[diffusion Monte Carlo on cohesion (with LDA's fixed nodes)] chlorine monofluoride (ClF) [P2_1/c]: DMC cohesive energy = 1.30 eV atom⁻¹
[diffusion Monte Carlo on cohesion (with LDA's fixed nodes)] Ba2MgBe3P4 [C222]: DMC cohesive energy = 3.76 eV atom⁻¹
[diffusion Monte Carlo on cohesion (with LDA's fixed nodes)] anti-Ruddlesden-Popper Ca4Sb2O [I4/mmm]: DMC cohesive energy = 3.99 eV atom⁻¹
[diffusion Monte Carlo on cohesion (with LDA's fixed nodes)] quicklime (CaO): DMC cohesive energy = 5.53 eV atom⁻¹ [experiment: cohesive energy = 5.47 eV per atom (with the zero-point motion left in, extrapolated to 0 K, from enthalpies of formation and atomisation)]
[diffusion Monte Carlo on cohesion (with LDA's fixed nodes)] cubic caesium antimonide: DMC cohesive energy = 1.73 eV atom⁻¹
[diffusion Monte Carlo on cohesion (with LDA's fixed nodes)] Ca4P2O [I4/mmm]: DMC cohesive energy = 4.27 eV atom⁻¹
[diffusion Monte Carlo on cohesion (with LDA's fixed nodes)] monoclinic chlorate of potash [P2_1/m]: DMC cohesive energy = 2.76 eV atom⁻¹
[diffusion Monte Carlo on cohesion (with LDA's fixed nodes)] IO2 [C2]: DMC cohesive energy = 2.24 eV atom⁻¹
[diffusion Monte Carlo on cohesion (with LDA's fixed nodes)] Ca7Zr3Sb2O18 [P3]: DMC cohesive energy = 5.96 eV atom⁻¹
[diffusion Monte Carlo on cohesion (with LDA's fixed nodes)] magnesium aluminum oxide spinel [Fd-3m]: DMC cohesive energy = 6.09 eV atom⁻¹ [experiment: cohesive energy = 6.101 eV per atom]
[diffusion Monte Carlo on cohesion (with LDA's fixed nodes)] Na3Li2AlSi2O8 [Cmce]: DMC cohesive energy = 5.22 eV atom⁻¹
[diffusion Monte Carlo on cohesion (with LDA's fixed nodes)] B6As [R-3m]: DMC cohesive energy = 5.80 eV atom⁻¹
[diffusion Monte Carlo on cohesion (with LDA's fixed nodes)] rhombohedral aluminium carbide: DMC cohesive energy = 5.53 eV atom⁻¹
[diffusion Monte Carlo on cohesion (with LDA's fixed nodes)] α-tellurium dioxide: DMC cohesive energy = 3.55 eV atom⁻¹ [experiment: cohesive energy = 3.57 eV per atom (heats of formation)]
[diffusion Monte Carlo on cohesion (with LDA's fixed nodes)] zircon-type ZrSiO4: DMC cohesive energy = 7.04 eV atom⁻¹
[diffusion Monte Carlo on cohesion (with LDA's fixed nodes)] hydrogen (H) [P6_3/mmc]: DMC cohesive energy = 2.38 eV atom⁻¹ [experiment: H2 (solid, P63/mmc): cohesive energy = 2.25 eV per atom (heat of atomization at melting point)]
[diffusion Monte Carlo on cohesion (with LDA's fixed nodes)] scheelite-type calcium selenate: DMC cohesive energy = 4.42 eV atom⁻¹
[diffusion Monte Carlo on cohesion (with LDA's fixed nodes)] 1T-Sc2CCl2 [P-3m1]: DMC cohesive energy = 5.36 eV atom⁻¹
[diffusion Monte Carlo on cohesion (with LDA's fixed nodes)] scandium oxychloride (ScOCl) [Pmmn]: DMC cohesive energy = 6.02 eV atom⁻¹
[diffusion Monte Carlo on cohesion (with LDA's fixed nodes)] K2NaIF2 [P4/mmm]: DMC cohesive energy = 3.52 eV atom⁻¹
[diffusion Monte Carlo on cohesion (with LDA's fixed nodes)] CaBr2F8 [P4/mcc]: DMC cohesive energy = 2.66 eV atom⁻¹
[diffusion Monte Carlo on cohesion (with LDA's fixed nodes)] YZrO2N [Pnma]: DMC cohesive energy = 7.22 eV atom⁻¹
[diffusion Monte Carlo on cohesion (with LDA's fixed nodes)] beryllium nitride (Be3N2) [P6_3/mmc]: DMC cohesive energy = 5.17 eV atom⁻¹
[diffusion Monte Carlo on cohesion (with LDA's fixed nodes)] 3R-zirconium dichloride: DMC cohesive energy = 4.84 eV atom⁻¹
[diffusion Monte Carlo on cohesion (with LDA's fixed nodes)] alpha-BeCl2 [Ibam]: DMC cohesive energy = 3.70 eV atom⁻¹ [experiment: BeCl2 (phase not stated): cohesive energy = 258.9 kcal/mol]
[diffusion Monte Carlo on cohesion (with LDA's fixed nodes)] potassium periodate (KIO4) [I4_1/a]: DMC cohesive energy = 2.88 eV atom⁻¹
[diffusion Monte Carlo on cohesion (with LDA's fixed nodes)] Ba2SiSe4 [P2_1/m]: DMC cohesive energy = 4.46 eV atom⁻¹
[diffusion Monte Carlo on cohesion (with LDA's fixed nodes)] Al2TeO6 [P4_2/mnm]: DMC cohesive energy = 5.20 eV atom⁻¹
[diffusion Monte Carlo on cohesion (with LDA's fixed nodes)] Sr(NH3)2Cl2 [C2/m]: DMC cohesive energy = 3.58 eV atom⁻¹
[diffusion Monte Carlo on cohesion (with LDA's fixed nodes)] beta-diantimony tetroxide [C2/c]: DMC cohesive energy = 4.31 eV atom⁻¹ [experiment: SbO2 (phase not stated): cohesive energy = 4.1853 eV per atom (0 K)]
[diffusion Monte Carlo on cohesion (with LDA's fixed nodes)] magnesium heptaboride (MgB7) [Imma]: DMC cohesive energy = 5.61 eV atom⁻¹
[diffusion Monte Carlo on cohesion (with LDA's fixed nodes)] chlorine trifluoride (ClF3) [Imm2]: DMC cohesive energy = 1.42 eV atom⁻¹